DFT (r2SCAN) predicts that Sn₃SeTe₂ [I4/mmm, #139] (external pressure of 2 GPa) has an a-axis lattice constant of 4.373 angstrom, a c of 18.51 angstrom, a volumetric mass density of 6.479 g/cm3, an average distance from each atom to its closest neighbor of 3.028 angstrom, a d_min(Sn–first shell) of 2.962 angstrom and a maximum distance from Sn to its first-shell neighbors of 3.171 angstrom.
DFT (r2SCAN) gives W₂Si₃C₅ [Imm2, #44] (+1.5% axial strain in the [010] direction) an a-axis lattice constant of 3.163 angstrom, a unit-cell parameter b of 15.72 angstrom, a c of 4.664 angstrom, a volumetric mass density of 7.332 g/cm3, an average distance from each atom to its closest neighbor of 1.927 angstrom and a d_min(C–first shell) of 1.902 angstrom.
DFT (PBEsol) predicts that PuNTe [P4/nmm, #129] (under biaxial strain of +3% in the (001) plane) has an a-axis lattice constant of 3.973 angstrom, a c of 7.128 angstrom, a volumetric mass density of 11.38 g/cm3, an average distance from each atom to its closest neighbor of 2.574 angstrom, a d_min(N–first shell) of 2.249 angstrom and a maximum distance from N to its first-shell neighbors of 2.249 angstrom.
As measured, C4H12CuN2O4 (P21/c) has a = 5.452, b = 10.22, c = 7.518 Å (single crystal, 295 K, single-crystal X-ray diffraction, on the paper's own axes). HSE06+D3 gives C₄H₁₂CuN₂O₄ [P2₁/c, #14] (external pressure of 2 GPa) an a-axis lattice constant of 5.261 angstrom, a unit-cell parameter b of 10.03 angstrom, a c of 6.909 angstrom, a volumetric mass density of 2.035 g/cm3, an average distance from each atom to its closest neighbor of 1.146 angstrom and a d_min(Cu–first shell) of 1.952 angstrom.
DFT (r2SCAN) predicts that Be₃Hg₃SeTe₅ [P3m1, #156] (+1% axial strain in the [0001] direction) has an a-axis lattice constant of 4.228 angstrom, a c of 21.65 angstrom, a volumetric mass density of 6.670 g/cm3, an average distance from each atom to its closest neighbor of 2.530 angstrom, a d_min(Se–first shell) of 2.220 angstrom and a maximum distance from Se to its first-shell neighbors of 2.220 angstrom.
DFT (r2SCAN) gives CuCdGe2As4 [I-4] (+1.2% biaxial strain in the (001) plane) an a-axis lattice constant of 5.832 angstrom, a c of 11.02 angstrom, a volumetric mass density of 5.502 g/cm3, an average distance from each atom to its closest neighbor of 2.434 angstrom, a d_min(Ge–first shell) of 2.451 angstrom and a maximum distance from Ge to its first-shell neighbors of 2.470 angstrom.
hybrid DFT (HSE06) gives Na₂PtC₆N₆ [P3̄1m, #162] (under biaxial strain of +1% in the (0001) plane) an a-axis lattice constant of 6.758 angstrom, a c of 6.663 angstrom, a volumetric mass density of 2.503 g/cm3, an average distance from each atom to its closest neighbor of 1.400 angstrom, a d_min(C–first shell) of 1.156 angstrom and a maximum distance from C to its first-shell neighbors of 1.156 angstrom.
HSE06+D3 predicts that TiPt2S6 [R-3] (at 3 GPa) has an a-axis lattice constant of 5.940 angstrom, a c of 15.76 angstrom, a volumetric mass density of 6.520 g/cm3, an average distance from each atom to its closest neighbor of 2.372 angstrom, a d_min(S–first shell) of 2.368 angstrom and a maximum distance from S to its first-shell neighbors of 2.407 angstrom.
HSE06+D3 predicts that C₄H₁₂F₄O₂Se₂Sn₂ [P1̄, #2] (-1.2% axial strain in the [100] direction) has an a-axis lattice constant of 5.789 angstrom, a unit-cell parameter b of 7.641 angstrom, a c of 7.944 angstrom, a volumetric mass density of 2.948 g/cm3, an average distance from each atom to its closest neighbor of 1.409 angstrom and a d_min(O–first shell) of 1.712 angstrom.
Experimentally, unstrained Cu2HgSnTe4 (tetragonal, I-42m) has a = 6.162 Å and a density of 6.66 g/cm³ (directly measured, not X-ray). DFT (r2SCAN) gives Cu₂HgSnTe₄ [I4̄2m, #121] (-1.2% axial strain in the [001] direction) an a-axis lattice constant of 6.289 angstrom, a c of 12.22 angstrom, a volumetric mass density of 6.575 g/cm3, an average distance from each atom to its closest neighbor of 2.642 angstrom, a d_min(Sn–first shell) of 2.807 angstrom and a maximum distance from Sn to its first-shell neighbors of 2.807 angstrom.
DFT (PBEsol) predicts that CsScO₂ [R3̄m, #166] has an a-axis lattice constant of 3.304 angstrom, a c of 19.91 angstrom, a volumetric mass density of 5.556 g/cm3 and an average distance from each atom to its closest neighbor of 2.373 angstrom.
r2SCAN+rVV10 gives ScGe₂SbTe₅ [P3m1, #156] (under biaxial strain of -2% in the (0001) plane) an a-axis lattice constant of 4.120 angstrom, a c of 17.35 angstrom, a volumetric mass density of 6.184 g/cm3, an average distance from each atom to its closest neighbor of 2.901 angstrom, a d_min(Sc–first shell) of 2.860 angstrom and a maximum distance from Sc to its first-shell neighbors of 3.007 angstrom.